Crystal; Symmetry; Case; expt.; Method; Remark; Result
monoclinic Rh2Cs2Se3S; #8; -; -; r2SCAN meta-GGA; -; enthalpy of mixing ΔH_mix from the R-3m end members CsRhSe2 and CsRhS2 6.751 meV atom⁻¹
NaLiMnI2Br2; C2; -; -; r2SCAN meta-GGA; doubtful: two programs disagree under PBEsol; conduction-band effective mass 4.10 m_e
tetragonal Ca4Sr8Ba(100) surface; #87; 7.4 Å film; -; r2SCAN meta-GGA; -; "average nearest-neighbour interatomic distance 4.036 Å; film thickness measured between the outermost atomic centers 6.830 Å; shortest interatomic distance 3.988 Å"
Sc5NO5; C2/m; neutral O vacancy (site 3 of 3), 33-atom cell, from the pure elements; -; vdW-DF; doubtful: it includes the strain energy of another functional's geometry; energy of formation 7.1 eV
monoclinic Pd3Ti2; #12; -; -; vdW-DF2; -; DOS within ~0.4 eV of EF 0.988 states/eV per atom
trigonal Bi2AgPt; #164; -; -; DFT (PBEsol); -; "DOS within ~0.2 eV of EF 0.356 states/eV per atom; mean Fermi speed 7.703 10⁵ m/s; modulus of rigidity (Hill average) 24.32 GPa; VRH Young's modulus 66.77 GPa; second-order elastic constant C11 118.0 GPa; second-order elastic constant C12 81.92 GPa"
Ta4GaC3; P63/mmc; Si substituting for Ga, 16.7% Si; -; DFT (PBEsol); -; DOS within ~0.4 eV of EF 0.316 states/eV per atom
trigonal HgCd2SSe2; #156; -; -; PET-OMat-S (machine-learned potential); -; cell volume per atom 29 Å³/atom
cubic Ti3Sb; #221; -; Ti3Sb (Pm-3n): volume = 17.76 Å³/atom (diffraction); PET-OMAD-S (machine-learned potential); -; cell volume per atom 17 Å³/atom
triclinic SnGe5; #1; Si_{Sn} center (site 2 of 2), 1 in 6; -; DFT-LDA; doubtful: it includes the strain energy of another functional's geometry; substitution energy E_sub -0.1 eV
In2Si2O7; Fd-3m; Ge substituting for O (4-fold site), 1 in 28; -; PBEsol+D3(BJ); -; "theoretical largest energy gap near the Fermi level 1.111 eV; theoretical electronic gap between occupied and empty levels 1.111 eV"
monoclinic Ga2Ti3; #12; -; -; PET-OMat-S (machine-learned potential); -; cell volume per atom 16 Å³/atom
orthorhombic AlGa2N2P; #44; neutral V_{Al} center, 30-atom cell, from the pure elements; -; DFT (PBEsol); -; energy of formation 3.4 eV
B2 AlIr; #221; Sb_{Ir} center, 1 in 16; -; r2SCAN meta-GGA; -; DOS within ~0.4 eV of EF 0.330 states/eV per atom
cubic U3As4; #220; Nb_{U} center, 1 in 12; -; PET-OMat-S (machine-learned potential); -; substitution energy E_sub 1.2 eV
hexagonal Mn3Ge; #194; -; Mn3Ge (D0_22, I4/mmm): saturation moment per atom = 0.23 μB (298 K, composition Mn3.4Ge); DFT (PBEsol); -; net magnetic moment μ 1.1 μ_B/atom
hexagonal Nb3S4; #176; Ni_{Nb} center, 1 in 12; -; PET-OMat-S (machine-learned potential); -; substitution energy E_sub 2.1 eV
tetragonal Pd2Sc2Ca; #127; -; -; PET-MAD-S 1.6 (machine-learned potential); -; bulk modulus B 66 GPa
cubic AlV15; #221; neutral Vac_{V} center (site 1 of 4), 32-atom cell, Al-rich; -; DFT (PBEsol); -; energy of formation 2.5 eV
tetragonal Ta3Ti5N4; #99; C_{N} center (site 4 of 4), 1 in 16; -; SevenNet-l3i5 (machine-learned potential); -; substitution energy E_sub 0.2 eV
orthorhombic Ta2Ti3ZrGe4; #38; -; -; MS2; doubtful: it includes the strain energy of another functional's geometry; formation energy per atom -0.7 eV atom⁻¹
trigonal Cd8S3Se5; #156; Sb_{Se} center (site 2 of 5), 1 in 15; -; DFT (PBEsol); doubtful: the moment doesn't fit the electron count, so bands are partly filled on this k-mesh; "total spin moment per cell 0.556 Bohr magnetons; largest atomic spin magnetic moment 0.146 Bohr magnetons"
Ba2CuGe2O7; P-421m; N substituting for O (next to 2 Ge), 1 in 28; -; PBEsol+DMFT; doubtful: the run may have ended in a false, metastable or unconverged electronic or spin state; "long-time d-shell moment in the paramagnet (maximum over sites) 0.951 Bohr magnetons; largest instantaneous d-electron local moment 0.983 Bohr magnetons"
rhombohedral Al2GaIn3N6; #146; neutral V_{In} center, 24-atom cell; -; r2SCAN meta-GGA; -; "theoretical largest energy gap near the Fermi level 0.294 eV; theoretical electronic gap between occupied and empty levels 0.294 eV"